Computed values

| Crystal | Symmetry | System | Theory | Remark | Result | observed |
|---|---|---|---|---|---|---|
| ε-Ag3Sn | - | +1.5% uniaxial strain along [010], other dimensions held | PBEsol | - | lowest zone-centre optic mode frequency (negative when imaginary) 64.44 cm^-1 | - |
| TlCdFBr2 | P21/m | - | LDA | - | calculated Eg 2.8 eV | - |
| tetragonal HfGa2Al | I4/mmm | - | LDA | - | calculated Eg 0.0 eV | - |
| CdS | R3m | +0.75% biaxial strain in the (0001) plane | MACE-MPA-0 (machine-learned potential) | - | ΔE vs. the undeformed cell 0.796 meV/atom; direction-averaged in-plane stress σip (positive for tension) 0.645 GPa | - |
| tetragonal Cu2PtIn | I4/mmm | - | SG4 | - | mean atomic volume 14 Å3/atom | - |
| trigonal Cu2GaAlO4 | P-3m1 | at 8 GPa | r²SCAN | - | lowest zone-centre optic mode frequency (negative when imaginary) 29.95 cm^-1; mean phonon thermal conductivity κph at a temperature of 300 K 51.01 W/(m K); κL perpendicular to c at 300 K 46.13 W/(m K); c-axis lattice thermal conductivity at 300 K 60.78 W/(m K); isotopically pure lattice thermal conductivity κ_pure at 300 K, averaged over x, y and z 52.03 W/(m K) | - |
| CaWO4 | I41/a | - | r²SCAN | - | cell length a 5.242 Å; c 11.34 Å; D_calc 6.136 g cm⁻³; average nearest-neighbor distance 1.897 Å; shortest bond length from Ca to its first coordination sphere 2.438 Å; longest Ca bond length in the first coordination shell 2.468 Å | a = 5.25, c = 11.4 Å (scheelite), density 6.12 g/cm³ (scheelite, X-ray density) |
| monoclinic In2O3 | C2/m | - | LDA | - | mean atomic volume 13 Å3/atom | In2O3 (R-3c): volume 12.61 Å³/atom (diffraction) |
| tetragonal Zn4SSe2Te | I-42m | -1% uniaxial strain along [001] | r2SCAN0+SOC | - | calculated direct gap Eg,dir 3.247 eV; ΔE vs. the undeformed cell 0.376 meV/atom; uniaxial tensile stress (negative in compression) -0.510 GPa | - |
| tetragonal Ag2HgSiSe4 | I-42m | - | r²SCAN | without LO-TO splitting | highest Γ-point phonon frequency 404 cm^-1 | - |
| Mg5SSe4 | I4/mmm | - | r²SCAN | - | mean atomic volume 20 Å3/atom | - |
| orthorhombic GaSb4P2As3 | Imm2 | - | SOGGA | - | density of states within about 0.2 eV of the Fermi energy 0.326 states/eV per atom | - |